Computed values

Task: estimate the DFT-HSE06 result for BiBr (bismuth(I) bromide) (C2/m).
Answer: calculated direct gap Eg^dir 0.83 eV

Q: What does r2SCAN+U+rVV10 give for HgCr₂O₄ (mercury chromite) (Fd3̄m)?
A: The calculated direct gap Eg^dir is 2.05 eV.

Task: estimate the DFT-HSE06 result for Ag₂Cs₂S₄Ti (P4₂/mcm).
Answer: calculated direct gap Eg^dir 2.88 eV

Task: estimate the DFT-HSE06 result for SrMgF₄ (strontium magnesium tetrafluoride) (Cmc2₁).
Answer: calculated direct gap Eg^dir 9.07 eV, ρ_calc 3.85 g cm⁻³ and energy relative to competing phases 22 meV atom⁻¹
Measurements on SrMgF4 (Cmcm) find a density of 3.9 g/cm³ (X-ray density, X-ray powder diffraction).

Task: estimate the DFT-HSE06 result for α-CaAlF5 (C2/c).
Answer: calculated direct gap Eg^dir 9.56 eV, ρ_calc 2.91 g cm⁻³ and energy relative to competing phases -7 meV atom⁻¹

Task: estimate the r2SCANh result for LiNO₃ (lithium nitrate) (R3̄c).
Answer: calculated direct gap Eg^dir 5.17 eV, ρ_calc 2.44 g cm⁻³ and energy relative to competing phases -264 meV atom⁻¹
When it is measured, the density is 2.38 g/cm³ (given as specific gravity).

Q: What does DFT-r2SCAN give for B₄NaO₈Sm (P2₁2₁2) (remark: 4f levels left out)?
A: The calculated direct gap Eg^dir is 6.07 eV.

Task: estimate the DFT-HSE06 result for β-PbO (Pbcm).
Answer: calculated direct gap Eg^dir 3.16 eV
As measured, PbO (P4/nmm) has a smallest direct gap of 2.84 eV (300 K, optical absorption).

Task: estimate the DFT-HSE06 result for MgAl₂H₈ (magnesium aluminium hydride) (P2).
Answer: calculated direct gap Eg^dir 4.81 eV

Task: estimate the DFT-r2SCAN result for Cu2MnSiSe4 (Pmn21).
Answer: calculated direct gap Eg^dir 1.28 eV

Q: What does DFT-HSE06 give for Be₄N₅Re (P2₁)?
A: The calculated direct gap Eg^dir is 2.72 eV.

Q: What does DFT-HSE06 give for AlVO₄ (aluminium orthovanadate) (I4̄)?
A: The calculated direct gap Eg^dir is 5.18 eV.

Task: estimate the DFT-HSE06 result for LiYZr2O6 (Pca21).
Answer: calculated direct gap Eg^dir 6.08 eV

Task: estimate the DFT-HSE06 result for Cl₃GeLi (R3c).
Answer: calculated direct gap Eg^dir 4.42 eV

Task: estimate the HSEsol result for As₂K₂Pt (Cmcm).
Answer: calculated direct gap Eg^dir 1.07 eV, ρ_calc 5.12 g cm⁻³ and energy relative to competing phases -30 meV atom⁻¹

Q: What does r2SCANh give for AgCsO₃Te (P1)?
A: The calculated direct gap Eg^dir is 3.84 eV, the ρ_calc is 5.03 g cm⁻³ and the energy relative to competing phases is 81 meV atom⁻¹.